Q: What does HSE06 give for Y4Ru2Ag (space group R-3m) (remark: doubtful: it includes the strain energy of another functional's geometry)?
A: The formation energy is -0.36 eV/atom.

Task: estimate the SevenNet-l3i5 (machine-learned potential) result for a neutral copper-site vacancy (VCu) in CsCuC2 (space group P42/mmc, tetragonal) (32-atom supercell, elemental reference states).
Answer: formation energy 3.09 eV

Task: estimate the r²SCAN result for a neutral aluminum-site vacancy (VAl) in Ba2MgAl2As4 (space group C2/m, monoclinic) (36-atom host supercell).
Answer: mean outward shift of the defect site's first shell of neighbours 0.297 Å and largest shift of a host atom 1.194 Å

Q: What does r2SCAN+rVV10 give for Sc4NiCu2Ga (space group R-3m, rhombohedral)?
A: The formation energy is -0.45 eV/atom.

Task: estimate the r²SCAN result for a neutral Te-on-Pd antisite (site 3 of 5) in CrPd14Te (space group P4/mmm) (32-atom cell, from the pure elements).
Answer: formation energy -1.13 eV

Task: estimate the HSE12s result for the (10-10) surface of Al3As2Sb (space group P63mc) (10.7 Å film).
Answer: calculated smallest direct gap 1.452 eV

Q: What does PBEsol give for the (110) surface of Ti5RhCo4 (space group P4/mmm) (8.3 Å film)?
A: The mean distance to the nearest neighbour is 2.455 Å, the distance between the film's outermost nuclei is 6.509 Å and the shortest distance between two atoms is 2.304 Å.

Task: estimate the r2SCAN+D3(BJ)-ATM result for CaSiN2 (space group I-42d, tetragonal).
Answer: calculated smallest direct gap 4.703 eV
In the lab, CaSiN2 (Pbca) shows an optical gap of 4.5 eV (at an unstated temperature, by diffuse reflectance).

Q: What does SG4 give for the (100) face of LaZn2GaGe (space group Imm2, orthorhombic) (8.5 Å slab) (remark: doubtful)?
A: The density of states within about 0.2 eV of the Fermi level is 0.465 states/eV per atom.

Task: estimate the r²SCAN result for BaPdO3 (space group P63mc, hexagonal) (remark: doubtful).
Answer: hole mass (harmonic mean over directions) 3.204 m_e

Q: What does PBEsol+SOC give for phosphorus on the sulfur site (PS) in Cs4SSe (space group R-3m, rhombohedral) (sublattice concentration 1/4)?
A: The net spin moment of the cell is 0.999 μB, the largest spin moment on one atom is 0.316 μB and the largest orbital moment on one atom, in size is 0.001 μB.

Q: What does PET-OMat-S (machine-learned potential) give for HfIr2Ga (space group Fmmm)?
A: The elastic constant C44 is 88.82 GPa, the Poisson's ratio (Hill average) is 0.333, the longitudinal speed of sound in a polycrystal is 4.396 km/s, the transverse speed of sound in a polycrystal is 2.199 km/s and the elastic Debye temperature is 292.3 K.